| Formula | Space group | Case | Functional | Remark | Result | observed |
|---|---|---|---|---|---|---|
| Bi2S3 | - | sheet | PBE+D3(BJ) | - | electron affinity (EA) 5.3 eV | - |
| VTaO4 | P-4m2 | on the lattice of LuTaO4 | optB86b-vdW+U | - | theoretical VBM–CBM gap 1.3 eV | - |
| GeCSi2O8 | C2 | - | PBE | - | electron band mass 0.63 m₀ | - |
| AuPtCd2Pb2 | F222 | - | PBE+rVV10L | doubtful | DOS within ~0.2 eV of EF 0.497 states/eV per atom | - |
| Pb4SeSTe2 | P4/mmm | - | PET-OMAD-S (machine-learned potential) | - | VRH shear modulus G 21.88 GPa; polycrystalline Young's modulus (Hill) 56.71 GPa; stiffness matrix element C11 125.7 GPa; stiffness matrix element C12 5.86 GPa; stiffness matrix element C13 7.28 GPa; stiffness matrix element C33 125.1 GPa | - |
| LuGa2AlS6 | R3 | - | SevenNet-l3i5+D3(BJ) (machine-learned potential) | - | minimum optical phonon frequency ω_min at the Γ point (imaginary modes negative) 68.53 cm⁻¹ | - |
| AuCu5Cl6 | P3m1 | - | GFN1-xTB (tight binding) | - | electron band mass 0.90 m₀ | - |
| SrMgH4 | P4/mmm | - | PBEsol | - | E_form -0.3 eV atom⁻¹ | - |
| thenardite (sodium sulfate) | - | - | PET-OMAD-S (machine-learned potential) | - | average volume per atom 13 A^3/atom | volume 12.67 Å³/atom (diffraction) |
| InGaAl2O6 | R3 | -0.8% biaxial strain in the (0001) plane | LDA | - | electron band mass 0.28 m₀ | - |
| Hf2CN | R-3m | - | MACE-MPA-0 (machine-learned potential) | - | E_form -1.5 eV atom⁻¹ | - |
| Ni | Fm-3m | - | PBE | - | average volume per atom 11 A^3/atom | volume 10.94 Å³/atom (diffraction) |
| cubic zirconium carbide | - | - | PBE | - | average volume per atom 13 A^3/atom | volume 12.98 Å³/atom (298 K, diffraction) |
| SnSeO4 | Pnma | on the lattice of SnSO4 | AM05 | - | theoretical VBM–CBM gap 2.6 eV | - |
| TiSiC2 | R3m | +2% biaxial strain in the (0001) plane, other dimensions held | PBEsol | - | minimum optical phonon frequency ω_min at the Γ point (imaginary modes negative) 174.4 cm⁻¹; ⟨ε∞⟩ 13.16; static refractive index n(0) averaged over directions 3.628 | - |
| 3R-silver indium oxide | - | - | MACE-MPA-0+D3(BJ) (machine-learned potential) | - | average volume per atom 15 A^3/atom | volume 14.63 Å³/atom (diffraction) |
| AlGaHfMoO8 | Cm | +1.2% biaxial strain in the (010) plane | r2SCAN | doubtful | reciprocal of the direction-averaged inverse hole effective mass 6.968 m₀ | - |
| NaSbTe2 | R-3m | - | BLYP | - | relative energy vs. the P3m1 polymorph -57.82 meV/atom | - |
| Hg2O (mercury(I) oxide) | Pn-3m | at 2 GPa | MACE-MPA-0 (machine-learned potential) | - | average volume per atom 23 A^3/atom | - |
| GaAlO3 | Cm | +2% biaxial strain in the (100) plane, other dimensions held | PBE | - | mean nearest-neighbour distance 1.863 Å; smallest first-neighbour distance of oxygen 1.812 Å; maximum first-shell O–neighbour separation r_max 2.164 Å | - |
| Ta2NbWC4 | P-6m2 | -3% biaxial strain in the (0001) plane, other dimensions held | r2SCAN | - | DOS within ~0.2 eV of EF 0.577 states/eV per atom; strain energy 51.31 meV/atom; average in-plane stress (σxx + σyy)/2 (tensile > 0) -25.86 GPa | - |
| Au3Ag5 | Pm | - | PBEsol | - | length of lattice vector a 6.855 Å; b lattice parameter 2.852 Å; cell length c 6.873 Å; mass per unit volume 13.99 g/cm³; mean nearest-neighbour distance 2.852 Å; β (conventional cell) 93.08 deg | - |
| Hf2SiO | R-3m | - | WC | doubtful | DOS within ~0.2 eV of EF 0.238 states/eV per atom | - |
| GeSi4 | R-3m | - | HSE06 | - | theoretical VBM–CBM gap 1.1 eV | Si0.8Ge0.2 (alloy, amorphous): optical gap 1.62 eV (film, hydrogenated (a-Si1-xGex:H), glow discharge) |